Computed values

We ran GGA-PBEsol on K$_{2}$Be$_{2}$AsBi (P$\bar{6}$m2) and found that its lowest q = 0 optical phonon frequency ν$_{opt}$ (minus sign if imaginary) is 44.42 cm⁻¹.
We ran GGA-PBE on ZB indium monophosphide (-1.5% uniaxial strain along [110], other dimensions held) (remark: without LO-TO splitting) and found that its highest optical phonon frequency at Γ is 297 cm⁻¹. When unstrained InP (zincblende, F-43m) is measured, the highest zone-centre phonon is 308.2 cm⁻¹ (4.2 K, quoted from earlier work).
We ran r²SCAN on titanium(IV) oxide (P4$_{2}$/nmc) and found that its unit-cell parameter a is 3.367 angstrom, its length of lattice vector c is 5.205 angstrom, its D$_{calc}$ is 4.494 g/cm3 and its nearest-neighbor distance averaged over all atoms is 1.884 angstrom. Measurements on TiO2 (rutile, P42/mnm) find a density of 4260 kg/m³ (298 K).
When ruthenium diselenide (P$\bar{3}$m1) is calculated with r²SCAN+D3(BJ)-ATM, the mean density of states in a window of roughly ±0.2 eV centred on E$_{F}$ is 1.205 states/eV per atom, the mean carrier speed at the Fermi energy is 2.897 10⁵ m/s, the Hill shear modulus is 19.01 GPa, the E$_{Hill}$ is 51.77 GPa, the ΔE relative to the pyrite structure is 340.0 meV per atom and the polycrystalline Poisson's ratio ν (Hill average) is 0.361.
We ran MACE-MPA-0 (machine-learned potential) on InGaSiO4 (C2/m) and found that its lowest q = 0 optical phonon frequency ν$_{opt}$ (minus sign if imaginary) is -175.8 cm⁻¹.
When Hf3Ti4N7 (R-3m) (+1.6% biaxial strain in the (0001) plane) is calculated with GGA-PBE, the unit-cell parameter a is 3.152 angstrom, the length of lattice vector c is 52.34 angstrom, the D$_{calc}$ is 9.127 g/cm3, the nearest-neighbor distance averaged over all atoms is 2.198 angstrom, the minimum distance from Ti to its nearest neighbors is 2.160 angstrom and the maximum distance from Ti to its first-shell neighbors is 2.203 angstrom.
When ZrOSe (F-43m) is calculated with r²SCAN, the volume is 17.7 Å³/atom.
When NiPdSn$_{8}$ (C222) is calculated with GGA-PBEsol (remark: doubtful: the k-mesh, or the interpolation on it, may be too coarse), the mean density of states in a window of roughly ±0.2 eV centred on E$_{F}$ is 0.342 states/eV per atom.
We ran GGA-PBE on Al$_{3}$Ga$_{3}$N$_{4}$As$_{2}$ (Amm2) and found that its volume is 15.4 Å³/atom.
When ordered Mg$_{0.5}$Hg$_{0.5}$Se (P$\bar{4}$m2) (on the lattice of CdHgSe2) is calculated with PBE0, the computed lowest direct band-gap energy E$_{dir}$ is 1.894 eV.
When NiPd (Pm$\bar{3}$m) is calculated with EAM (force field) (remark: doubtful: the cell is unstable against strain in DFT), the elastic stiffness constant C$_{11}$ is 129.5 GPa, the elastic stiffness constant C$_{12}$ is 147.5 GPa and the elastic stiffness constant C$_{44}$ is 84.88 GPa.
When rock salt tantalum(IV) carbide is calculated with rSCAN, the volume is 11.1 Å³/atom. Measurements on it find a volume of 11.04 Å³/atom (diffraction).